Computed values

r2SCAN predicts that KTlH2Cl4 (space group I422) has an a of 6.994 Å, a c of 7.897 Å, a mass density of 3.329 g cm⁻³ and an average distance from each atom to its closest neighbor of 1.991 Å.

LDA predicts that MnFeB2 (space group Amm2) (+4.5% biaxial strain in the (001) plane) has a density of electronic states g(E) within roughly 0.2 eV on either side of the Fermi level of 0.670 states/eV per atom, a Fermi-surface average of vF of 2.590 10⁵ m/s, a spin polarization near EF of -32.43 %, a highest spin moment of any atom of 1.826 μ_B, an elastic strain energy of 53.04 meV per atom and an average in-plane stress (tensile positive) of 23.09 GPa.

optB88-vdW gives ZrTiGeSi3 (space group C2) a density of electronic states g(E) within roughly 0.2 eV on either side of the Fermi level of 0.359 states/eV per atom.

PBEsol predicts that CoPdNi2 (space group R3m) (+1.2% (0001) biaxial strain) has a mean atomic volume of 11.8 Å³ per atom.

PBEsol gives Sc2TiO (space group Cmmm) a lowest optical-branch frequency at the BZ center (negative for an imaginary mode) of 190.9 cm^-1.

r2SCAN+rVV10 gives YCuAg (space group C2/m) a mean atomic volume of 19.3 Å³ per atom.

optB88-vdW+SOC predicts that SnTi2Se6 (space group R-3) has a density of electronic states g(E) within roughly 0.2 eV on either side of the Fermi level of 0.365 states/eV per atom.

PBEsol predicts that CrB-type YSi has a lowest optical-branch frequency at the BZ center (negative for an imaginary mode) of 151.1 cm^-1.

PET-OMAD-S (machine-learned potential) gives TiP-type ZrAs (space group P63/mmc) (at 2.5 gigapascals) a mean atomic volume of 19.5 Å³ per atom. Experimentally, ZrAs (P63/mmc) at ambient pressure has a volume of 20.16 Å³/atom (diffraction).

PBEsol gives ScNiC2 (space group Amm2) a mean atomic volume of 10.3 Å³ per atom.

rVV10 gives Bi2SnSe5 (space group P1) a compression modulus of 17 GPa.

HSE06 predicts that ScAgIn2 (space group Fm-3m) has an arithmetic mean of the Voigt and Reuss shear moduli of 19.07 GPa, a Hill-averaged Young's modulus of 52.19 GPa, a C11 of 87.83 GPa, a C12 of 55.39 GPa, a C44 of 21.24 GPa and a ν_VRH of 0.369.

PBEsol+D3(BJ) gives BSiPN4 (space group R3) a harmonic mean of the directional hole effective masses of 1.138 m0.

HISS predicts that K2ZnSnBi2 (space group P3m1) has a mean atomic volume of 38.4 Å³ per atom.

PBEsol predicts that MgBiSe2Br (space group C2/m) has a CBM effective mass of 0.29 m0.

PBEsol gives AgScZr2 (space group P4mm) a compression modulus of 91 GPa.

HSE06 predicts that RbTaSCl4 (space group C2) (-1% (010) biaxial strain) has a computed energy gap of 3.47 eV.

r2SCAN predicts that ZrSSe (space group R-3m) (fixed PtSSe cell) has a density of electronic states g(E) within roughly 0.2 eV on either side of the Fermi level of 0.075 states/eV per atom.

MS1 predicts that Pd2Au (space group C2/c) (remark: doubtful: it includes the strain energy of another functional's geometry) has an energy relative to the I4/mmm phase of 32.37 meV per atom.

PET-OMat-S (machine-learned potential) gives tetragonal PtS (+1% uniaxial strain parallel to [100]) a mean phonon thermal conductivity κph at a temperature of 300 K of 57.41 W/m-K, an in-plane (⊥ c) lattice thermal conductivity at 300 K of 58.16 W/m-K, a lattice contribution to the c-axis thermal conductivity at 300 K of 55.91 W/m-K and a Tr(κL)/3 at 300 K with zero isotopic mass variance of 59.90 W/m-K.

DD-RSH-CAM gives LaTaO4 (space group Cmc21) a computed energy gap of 6.22 eV.

MACE-MPA-0 (machine-learned potential) predicts that Sr4ZnO5 (space group I4/mmm) (remark: without LO-TO splitting) has a maximum zone-center phonon frequency (no LO-TO splitting) of 608 cm^-1.

HSE06 predicts that Hf4NiZn (space group Cmmm) (fixed Hf4PdZn cell) has a computed energy gap of 0.00 eV.

SCAN predicts that AuAlSe2 (space group R-3m) (remark: doubtful: it includes the strain energy of another functional's geometry) has a formation energy of -0.60 eV per atom.

HSE06 gives Cu4P (space group I4/m) (remark: without LO-TO splitting) a maximum zone-center phonon frequency (no LO-TO splitting) of 230 cm^-1.

PET-MAD-S 1.6 (machine-learned potential) gives Pb4SnS4Se (space group R-3m) (+2% biaxial strain in the (0001) plane, other dimensions held) (remark: without LO-TO splitting) a maximum zone-center phonon frequency (no LO-TO splitting) of 239 cm^-1.

r2SCAN+rVV10 gives InGeSbSe4 (space group R3m) (shear strain of +2.25% between the [11-20] and [0001] directions) an average distance from each atom to its closest neighbor of 2.704 Å, a shortest In nearest-neighbour distance of 2.678 Å and a maximum first-shell bond length around indium of 2.903 Å.

HSE06 gives BaSrBiI (space group R3m) a CBM effective mass of 0.40 m0.

HSE03 predicts that BaPt2Cu4 (space group I4/mmm) has a mean atomic volume of 16.6 Å³ per atom.

GW (G₀W₀@r2SCAN) predicts that SrGeSO6 (space group P312) has a computed energy gap of 6.50 eV.

r2SCAN gives FeNi4 (space group Immm) (+1.5% biaxial strain in the (100) plane) a density of electronic states g(E) within roughly 0.2 eV on either side of the Fermi level of 0.922 states/eV per atom, a spin polarization near EF of -69.32 %, a highest spin moment of any atom of 3.073 μ_B, an elastic strain energy of 6.151 meV per atom and an average in-plane stress (tensile positive) of 5.986 GPa.

r2SCANh gives CsNaSn2O3 (space group C2) a computed direct gap Eg,dir of 2.607 eV.